Cs5H3F2 (space group C2/m, #12), -2.4% equibiaxial strain in (001) by r²SCAN => min. optical phonon freq. at Γ (imag. as negative) 36.97 cm-1, one-third of the trace of the high-frequency dielectric tensor 2.687, mean long-wavelength refractive index 1.639
MgCu2SiSe4 (space group Pmn2_1, #31) by PBEsol => V/N 21.6 Å³ per atom; vs lab value: volume = 21.98 Å³/atom (293 K, diffraction)
Fe2Sb2O7 (space group C2/m, #12) by r²SCAN (remark: not the ground state) => min. optical phonon freq. at Γ (imag. as negative) 75.73 cm-1
Zr3Pt4P4 (space group I-42m) by PET-OMAD-S (machine-learned potential) => formation energy per atom -0.88 eV per atom
Te (space group P3121), +4.5% shear strain between [0001] and [1-100] by mBJ => computed direct band gap 0.671 eV; vs lab value: unstrained Te (P3221): band gap = 0.33 eV
Ta4GeSn3 (space group P-43m) by HSE06 => formation energy per atom 1.50 eV per atom
MoNiAl intermetallic (space group P-6m2, #187) by SCAN+rVV10 => average DOS within approximately ±0.2 eV of the Fermi level 0.919 states/eV per atom, mean magnitude of the group velocity on the Fermi surface 2.580 10⁵ m/s, electron spin polarization in an energy window around E_F 26.46 %, largest local spin magnetic moment μ_spin 0.371 μ_B
MoAlB4 (molybdenum aluminum boride) (space group P6/mmm, #191) by MS-PBEl => V/N 8.7 Å³ per atom
CsAuZnTe2 (cesium gold zinc telluride) (space group Cmme, #67) by DSH => computed bandgap 2.84 eV
AuGaTe2 (gold gallium telluride) (space group P1, #1), -0.5% equibiaxial strain in (001) by r2SCAN+D3(BJ) => V/N 29.3 Å³ per atom
Ruddlesden-Popper Ba2ZrO4 (space group I4/mmm, #139), -4.5% equibiaxial strain in (001) by rigid-ion Morse (force field) => elastic strain energy 77.54 meV atom⁻¹, average in-plane stress (tensile positive) -18.30 GPa
Ge2N2O (space group Cmc2_1, #36), under uniaxial strain of +2% in the [010] direction by r²SCAN => cell parameter a 9.284 Å, lattice parameter b 5.890 Å, lattice constant c 5.115 Å, theoretical density 4.495 g/cm3, average nearest-neighbour interatomic distance 1.784 Å, shortest N–X distance (X in the first shell) 1.822 Å; vs lab value: Ge2N2O (Cmc21): a = 9.312, b = 5.755, c = 5.105 Å (time-of-flight neutron diffraction, on the paper's own axes)